DFT results

Crystal	Symmetry	Method	Remark	Static dielectric constant	lab value
double perovskite Sr₂YNbO₆	-	r²SCAN+rVV10	-	29	static permittivity 32 (ceramic, microwave frequency)
ZnAl₂O₄ spinel	Fd-3m, cubic	revPBE+D3	-	9	static permittivity 8.5 (spinel, ceramic, at microwave frequency)
1T-ZrS₂	P-3m1, trigonal	B3LYP	it relaxed far from the starting structure	23	static permittivity 34.5 (CdI2 type, in the basal plane, 298 K, from oscillator fit to reflectance, infrared reflectance)
tetragonal BaO₂	I4/mmm, tetragonal	HSE06+D3	-	14	static permittivity 10.7 (C11, at 2 MHz)
barium neodymium zinc oxide BaNd₂ZnO₅	I4/mcm, tetragonal	PBE0	-	26	static permittivity 22.6 (ceramic, at 8.9 GHz)
BaEr2CuO5	Pnma	revPBE+D3	-	20	static permittivity 13.5 (ceramic, microwave frequency)
SmAlO₃ perovskite	-	r²SCAN+D4	-	19	static permittivity 19
rock-salt KI	-	revPBE+D3	-	5	static permittivity 5.1
dolomite CaMg(CO₃)₂	R-3, rhombohedral	DFT (LDA)	-	8	static permittivity 6.8 (dolomite, at GHz frequency)
NiWO4	P2/c	B3LYP	-	16	static permittivity 19.7 (298 K, epsilon33 component, 5-500 kHz)
rutile MnF2	P42/mnm	revPBE	-	10	-
zinc oxide ZnO	-	r²SCAN+D4	-	9	static permittivity 9 (300 K, bulk)
antiferroelectric orthorhombic PbHfO₃	-	PBE0	-	99	static permittivity 390 (300 K, at 100 kHz)
calcite CaCO₃	R-3c, rhombohedral	revPBE	-	9	static permittivity 8 (calcite)
calcium vanadium oxide CaV₂O₆	C2/m, monoclinic	HSEsol	-	10	static permittivity 10.2 (ceramic, microwave frequency)
spinel MnFe2O4	Fd-3m	hybrid DFT (HSE06)	-	18	static permittivity 9.3 (polycrystal, 298 K)
BiTeI	P3m1, trigonal	DFT-PBE	-	23	-
barium iron fluoride BaFeF₄	Cmc2₁, orthorhombic	RPBE	-	16	-
B1 KBr	-	r²SCAN+D3	-	5	static permittivity 4.9 (B1, 100 Hz to 10 GHz)
CdSnP₂ chalcopyrite	-	r²SCAN0	-	12	static permittivity 11.8 (chalcopyrite)
rock-salt AgBr	Fm-3m, cubic	PBE+D3	-	13	static permittivity 13.1 (face centered cubic)
ZnTa2O6	P42/mnm	HSE06+D3	-	35	ZnTa2O6 (Pbcn): static permittivity 38 (ceramic, 298 K)
scandium fluoride ScF₃	Pm-3m, cubic	r²SCAN0	-	6	-
BaHo2ZnO5	Pnma	RPBE	-	26	static permittivity 17.2 (ceramic, at 9.8 GHz)